DFT results

crystal  space group  case  experiment  theory  remark  result
Cd3Zn3SeTe5  Cm  -  -  Stillinger-Weber (force field)  without LO-TO splitting  maximum zone-center phonon frequency (no LO-TO splitting) 289 cm⁻¹
Ni3AgCu2Sn2  Cmmm  -  -  DFT-PBE  -  near-Fermi-level density of states (DOS, window half-width ≈ 0.4 eV) 0.514 states/eV per atom
Ta₂O₅ (tantalum pentoxide)  Cmmm  -  Ta2O5 (Pmmm): volume 12.73 Å³/atom (diffraction)  RPBE  -  average volume per atom 14.3 Å³/atom
rhombohedral barium titanate  -  +3% biaxial strain parallel to (0001)  unstrained BaTiO3 (R3m): volume 12.85 Å³/atom (diffraction)  rigid-ion Morse (force field)  doubtful  average volume per atom 13.4 Å³/atom